formula  space group  experimental value  method  volume [Å³ per atom]
elemental selenium  Im-3m  Se (P21/c): volume = 30.28 Å³/atom (diffraction)  DFT (PBE)  25